* CuAu-ordered GaAs0.5P0.5: MACE-MPA-0 (machine-learned potential) atomic volume 22.2 Å3/atom
* Pt (Fm-3m): PW91 atomic volume 15.7 Å3/atom; vs expt.: volume = 15.09 Å³/atom (diffraction)
* beta-Ga2O3: DFT (PBEsol) atomic volume 10.6 Å3/atom; vs expt.: volume = 10.44 Å³/atom (273 K, diffraction)
* ordered Sr0.5Ca0.5CO3 (R-3): MACE-MPA-0 (machine-learned potential) atomic volume 13.7 Å3/atom; vs expt.: Sr0.5Ca0.5CO3 (Pmc21): volume = 12.24 Å³/atom (diffraction)